DFT results

At the revTPSS level, rhombohedral PdNiF₆ (space group R-3, No. 148) shows a highest spin moment of any atom of 1.622 μ_B. According to SevenNet-l3i5+D3(BJ) (machine-learned potential), monoclinic SiS₂ (silicon disulfide) (space group P2₁/c, No. 14) has a volume of 22.3 Å3/atom. In the lab, SiS2 (I-42d) shows a volume of 21.34 Å³/atom (diffraction). At the optB88-vdW level, Sr4TeSe3 (space group R-3m) shows a conduction-band effective mass of 0.36 m_e. At the PBEsol level, cubic As₄SiS₈ (space group F-43m, No. 216) (at p = 0.5 GPa) (remark: without LO-TO splitting) shows an ω_max(Γ) of 469 1/cm. According to sX-LDA, Cd5SSe4 (space group R3m) has a calculated band gap E_g of 1.24 eV. According to PBEsol, tetragonal VIr₂Rh (space group P4/mmm, No. 123) has a single-crystal elastic constant C13 of 230.3 GPa, a single-crystal elastic constant C33 of 528.8 GPa, a single-crystal elastic constant C44 of 266.1 GPa, a ν (Hill average) of 0.232, a polycrystalline P-wave velocity of 6.138 km/s and an aggregate shear-wave velocity V_S of 3.628 km/s. At the r2SCAN level, monoclinic K₂CaIBr₃ (space group Cm, No. 8) shows an average Br nearest-neighbor distance of 2.904 angstrom and an average I nearest-neighbor distance of 3.110 angstrom. According to vdW-DF2, monoclinic La₃HF₂Cl₆ (space group Cm, No. 8) has a volume of 25.0 Å3/atom.